Computed values

compound  space group  theory  remark  highest zone-center phonon [cm⁻¹]  observed
zincblende mercuric selenide  #216  AM05  without LO-TO splitting  119  highest zone-centre phonon = 132 cm⁻¹ (far-infrared reflectivity)
covellite cupric sulfide  #194  PBEsol, harmonic, on the crystal relaxed again in that  without LO-TO splitting  448  CuS (P63/mmc): highest zone-centre phonon = 475 cm⁻¹ (film, Raman spectroscopy)
cubic BAs  F-43m  rev-vdW-DF2  without LO-TO splitting  680  highest zone-centre phonon = 697.7 cm⁻¹ (zinc blende, single crystal, Raman spectroscopy)
Y3Al5O12 garnet  -  hybrid DFT (HSE06)  without LO-TO splitting  871  highest zone-centre phonon = 857 cm⁻¹ (garnet, powder, 300 K, Raman spectroscopy)
orthorhombic antimony(III) sulfide  -  r²SCAN+D3  without LO-TO splitting  346  -
CdSiP2 (cadmium silicon diphosphide)  #122  r²SCAN, harmonic  without LO-TO splitting  478  -
BiCu3S3  P212121  PET-MAD, harmonic, on a structure that the potential relaxed and DFT didn't  without LO-TO splitting  350  BiCu3S3 (P212121): highest zone-centre phonon = 331 cm⁻¹ (film, Raman)
Sc3CrO6  #148  PBEsol, harmonic, on the crystal relaxed again in that  without LO-TO splitting  679  -
pyrochlore neodymium zirconium oxide  -  DFT (r2SCAN)  without LO-TO splitting  752  -
stannite copper zinc tin selenide  -  MS2  without LO-TO splitting  224  Cu2ZnSnSe4 (I-4): highest zone-centre phonon = 236 cm⁻¹ (powder, Raman)
Bi2Mo2O9  #14  PBEsol, harmonic, on the crystal relaxed again in that  without LO-TO splitting  903  -
Co3O4 (tricobalt tetraoxide)  #227  RPBE  without LO-TO splitting  604  highest zone-centre phonon = 697 cm⁻¹ (spinel, powder, Raman)
SbSeI  Pnma  OFR2  without LO-TO splitting  214  SbSeI (Pnma): highest zone-centre phonon = 207 cm⁻¹ (film, Raman)
α-CsCl  Pm-3m  DFT (PBE)  without LO-TO splitting  74  CsCl (Pm-3m): highest zone-centre phonon = 101 cm⁻¹ (film, far-infrared transmission)
rhombohedral Sb2Te3  R-3m  PET-OMat, harmonic, on a structure that the potential relaxed and DFT didn't  without LO-TO splitting  168  highest zone-centre phonon = 165 cm⁻¹ (rhombohedral, Raman spectroscopy)
fluorite-type strontium dichloride  #225  rVV10  without LO-TO splitting  186  -